DFT results

crystal & symmetry & functional & average volume per atom [Å^3/atom] & experiment \\
\hline
monoclinic Li$_{4}$FeW$_{3}$O$_{12}$ (lithium iron tungsten oxide) & P2 & r2SCAN+U & 10.9 & - \\
Sr5Nb5O16 & Pmn21 & r2SCAN meta-GGA & 14.3 & volume = 14.15 Å³/atom (diffraction) \\
monoclinic RbCuPuTe$_{2}$Se & P2$_{1}$/m & r2SCAN+rVV10 & 32.2 & - \\
C7H12O10SZn & Cc & r2SCAN+rVV10 & 9.4 & - \\
tetragonal Gd$_{2}$W$_{2}$O$_{7}$ (gadolinium tungsten oxide) & I4$_{1}$/a & r2SCAN+U & 12.8 & - \\
tetragonal Sc-Cr-Rh-Al compound ScCrRh$_{4}$Al$_{2}$ & P4/mmm & r2SCAN meta-GGA & 14.2 & - \\
monoclinic Ba$_{6}$P$_{2}$TeBr$_{3}$ & C2/m & r2SCAN+rVV10 & 37.5 & - \\
orthorhombic Y$_{7}$PtS$_{5}$ (yttrium platinum sulfide) & Cmcm & r2SCAN meta-GGA & 22.5 & - \\